Simulation summary

Formula	Symmetry	Case	Functional	Theoretical band gap [eV]	expt.
La2CrO6	I-42m, tetragonal	-1.5% biaxial strain in the (001) plane	WC	2.40	unstrained La2CrO6 (C2/c): band gap 2.39 eV (powder, diffuse reflectance absorption edge)
In2AlN3	R3, rhombohedral	-	r2SCAN meta-GGA	1.01	-
CaTlGaN2	Cm, monoclinic	-	DFT (PBEsol)	0.58	-
hexagonal cadmium(II) telluride	P6_3mc, hexagonal	-	r2SCAN meta-GGA	1.20	CdTe (P63mc): band gap 1.47 eV (film, UV-Vis absorption)
arsenic sulfoiodide	Pnma, orthorhombic	+2% biaxial strain in the (001) plane	PBE0@PBE	2.70	-
Al3ScN4	P-43m, cubic	-	DFT (PBEsol)	3.15	-
gamma-tungstia	-	-	HSE06@PBE	2.95	band gap 2.7 eV
HfTiTe4	P-3m1	-	DFT (PBE)	0.00	-
IrAgCuIn	Pmmm, orthorhombic	-0.75% biaxial strain in the (001) plane	r2SCAN meta-GGA	0.00	-
Hg2STe	P4/mmm, tetragonal	-	r2SCAN meta-GGA	0.00	-
titanium(IV) oxide	P4_2/mnm, tetragonal	on the lattice of GeO2	DFT (PBE)	1.86	unstrained TiO2 (rutile, P42/mnm): band gap 3.05 eV (approximate)
TaVWN3	Amm2	-	DFT-LDA	0.00	-
Cu2ClBr	R-3m, rhombohedral	-	DFT (PBEsol)	0.57	-
aluminium nitride	Fm-3m, cubic	-	DFT (PBE)	4.37	AlN (2H, P63mc): band gap 6.2 eV (300 K)
zinc-blende ZnS	F-43m, cubic	-	HSE06@PBE	3.40	band gap 3.68 eV (zinc blende, direct, bulk)
VO2(B)	C2/m	+6.75% shear strain between [010] and [100]	DFT-LDA	0.00	VO2 (C2/m): band gap 0.6 eV (give or take 0.1, in a phase that strain holds, at an unstated temperature, by infrared spectroscopy and ellipsometry, on a twinned crystal)
Hf2SnGeO8	Cmmm, orthorhombic	+1.5% biaxial strain in the (010) plane, other dimensions held	WC	1.69	-
SiSbAsO7	P6_3, hexagonal	at 20 GPa	HSE06@PBE	4.00	-
InGaN2	P3m1	-	PBE0	2.14	In0.5Ga0.5N (alloy, wurtzite, P63mc): band gap 1.75 eV (film, 295 K, optical absorption)
AgInCuSn	Pm, monoclinic	at 6 GPa	WC	0.00	-
Mo2S3Te	Imm2, orthorhombic	-	DFT-LDA	0.29	-
Ag2Cu2Al	Immm, orthorhombic	+2.4% biaxial strain in the (100) plane	DFT (PBEsol)	0.00	-
tetragonal zirconium(IV) oxide	-	+1% uniaxial strain along [100]	HSE06@PBE	6.05	unstrained ZrO2 (tetragonal, P42/nmc): band gap 5.8 eV
Ti2VCu3	P3m1, trigonal	at 4 GPa	r2SCAN meta-GGA	0.00	-